In2GaP3 in Immm, #71, in the In2GaAs3 lattice | HSE06 | calculated band-gap energy 0.00 eV
CoRhAg14 in Cmmm | HSE06 | calculated band-gap energy 0.00 eV
Fe2NiB in I-4, #82 | HSE06 | calculated band-gap energy 0.00 eV
V3W2C2N3 in R3m, #160 | LDA | calculated band-gap energy 0.00 eV
vacancy-ordered double perovskite Cs2TeBr6 in Fm-3m, +1.5% uniaxial strain along [001] | AM05 | calculated band-gap energy 2.19 eV [lab value: unstrained Cs2TeBr6 (Fm-3m): optical gap = 2.68 eV (powder, UV-visible absorption)]
C18H8N4O2 in C2/m, #12, ε_[100] = -1%, uniaxial | DD-PBE0 | calculated band-gap energy 3.66 eV
V2Se3SH2 in Pm, #6 | HSE06+D3 | calculated band-gap energy 1.56 eV
CuMn2O4 in Fd-3m, #227, moments at tetrahedral angles | LDA | calculated band-gap energy 0.00 eV